Computed values

Calculations on hexagonal ZrPo (space group P6₃/mmc, no. 194) with r2SCAN yield a lattice parameter a of 3.834 Å, a c lattice constant of 8.216 Å, a D_calc of 9.532 g/cc, an average nearest-neighbor distance of 3.020 Å and a shortest nearest-neighbor distance of 3.020 Å. As measured, it has a = 4.031, c = 6.907 Å.